First-principles data

crystal, symmetry, case, theory, remark, result, observed
Hg3SSe2, "P-3m1, No. 164", -, AM05, doubtful, density of states within about 0.2 eV of the Fermi level 0.489 states/eV per atom, -
Ta2MoOs, "Fm-3m, No. 225", +3% biaxial strain in the (001) plane, TPSS, -, computed band gap 0.00 eV, -
Cd6Te5Se, "P31m, No. 157", +0.8% biaxial strain in the (0001) plane, bond-order (force field), -, volume 33.2 Å³/atom, -
cubic barium fluoride, "Fm-3m, No. 225", -2% biaxial strain in the (110) plane, PW91, -, computed band gap 6.79 eV, unstrained BaF2 (Fm-3m): band gap 10.5 eV
ScInYGaN4, "P2/m, No. 10", -1.6% uniaxial strain along [100], PET-MAD-S 1.6 (machine-learned potential), -, volume 12.1 Å³/atom, -
D0a MoNi3, -, on the lattice of NbNi3, r2SCAN meta-GGA, -, density of states within about 0.2 eV of the Fermi level 0.794 states/eV per atom, -
MgAg2SiO4, "I-4, No. 82", -, MACE-MPA-0 (machine-learned potential), without LO-TO splitting, highest zone-center phonon frequency 823 cm-1, -
ordered W0.25Mo0.75SSe, "Pm, No. 6", -2% biaxial strain in the (001) plane, GFN1-xTB (tight binding), doubtful: it relaxed to a cell whose proportions differ from the given one's by over 8%, computed smallest direct gap 1.354 eV, -
GeSiN2O, "P21, No. 4", -1% biaxial strain in the (100) plane, DFT (PBE), doubtful, longest distance from O to its first shell of neighbours 1.774 Å, -
ordered Si0.5Ge0.25Sn0.25, "P-4m2, No. 115", +1.2% biaxial strain in the (001) plane, DFT (PBE), -, volume 25.4 Å³/atom, -
PtAg, "Pm, No. 6", on the lattice of AuAg, RPBE, -, density of states within about 0.2 eV of the Fermi level 0.700 states/eV per atom, -
rocksalt nickel oxide, -, -0.75% biaxial strain in the (001) plane, DFT-LDA, not the ground state, density of states within about 0.2 eV of the Fermi level 0.943 states/eV per atom; mean Fermi velocity 4.141 10⁵ m/s; largest spin moment on one atom 0.001 μB, "unstrained NiO (rocksalt (cubic), antiferromagnetic, Fm-3m): ordered moment 1.77 μB (for Ni)"
In3AlP2As2, Cm, -2% biaxial strain in the (001) plane, DFT (PBEsol), -, mean electron effective mass 0.06 m_e, -
TiWC2, "R-3m, No. 166", -, CHGNet 0.3.0 (machine-learned potential), -, volume 10.4 Å³/atom, -
AuCu3-type YSn3, -, -, r2SCAN meta-GGA, doubtful, density of states within about 0.2 eV of the Fermi level 0.467 states/eV per atom, -
fluorite magnesium fluoride, "Fm-3m, No. 225", -, SevenNet-0 (machine-learned potential), without LO-TO splitting, highest zone-center phonon frequency 338 cm-1, MgF2 (P42/mnm): highest zone-centre phonon 515 cm⁻¹ (polarized Raman scattering at room temperature)
Ni2Al, "P-3m1, No. 164", +3% uniaxial strain along [11-20], r2SCAN+rVV10, -, "density of states within about 0.2 eV of the Fermi level 0.509 states/eV per atom; energy relative to the unstrained cell 1.296 meV/atom; uniaxial stress, positive in tension 2.315 GPa", -
SrHf3O6, "P4/mmm, No. 123", on the lattice of SrTi3O6, DFT (PBEsol), -, mean distance to the nearest neighbour 2.062 Å; mean distance from the Hf site to its first shell of neighbours 2.248 Å, -
Sn2PtS3Se3, -, 2D form, DFT (PBE), doubtful, ionization energy 5.67 eV, -
Ta4NbWCN5, Pm, -, DFT (PBE), -, volume 11.5 Å³/atom, -
antiperovskite Ca3PbO, "Pm-3m, No. 221", -, revTPSS, -, volume 22.9 Å³/atom, volume 22.77 Å³/atom (diffraction)
fluorite-type Al2Cu, "Fm-3m, No. 225", -, DFT (PBE), without LO-TO splitting, highest zone-center phonon frequency 278 cm-1, -
Hf2TiSiO8, "I-4m2, No. 119", -, PBEsol+U, -, mean electron effective mass 1.81 m_e, -
TiWAl6, "P4/mmm, No. 123", "-2.4% biaxial strain in the (001) plane, other dimensions held", PET-OMAD-S (machine-learned potential), -, lowest optical phonon at the zone centre (negative if imaginary) 131.9 cm⁻¹, -
Ti2PdZn, "P4/mmm, No. 123", -1% biaxial strain in the (001) plane, PET-OMAD-S (machine-learned potential), doubtful: it relaxed to a cell whose proportions differ from the given one's by over 8%; without LO-TO splitting, highest zone-center phonon frequency 265 cm-1, -
CuGa5Se8, "P-42m, No. 111", -, PET-MAD-S 1.6 (machine-learned potential), -, volume 24.0 Å³/atom, -
TaWMo2N4, "P3m1, No. 156", -, DFT (PBEsol), -, density of states within about 0.4 eV of the Fermi level 0.408 states/eV per atom, -
NiFI, -, 2D form, PBE+U, -, net magnetic moment 0.67 μB/atom, -
nickel germanide, "Pm-3m, No. 221", -, PBE+rVV10L, without LO-TO splitting, highest zone-center phonon frequency 143 cm-1, -
PbSrTi2O6, "Amm2, No. 38", -, mBJ, -, computed band gap 2.80 eV, Pb0.5Sr0.5TiO3 (alloy): optical gap 3.55 eV (film)
B3P2N, -, 2D form, RPBE, -, ionization energy 4.38 eV, -
GdRh6Si4, "P-6m2, No. 187", -, PBE+U, -, lattice constant a 7.034 Å; lattice constant c 3.784 Å, -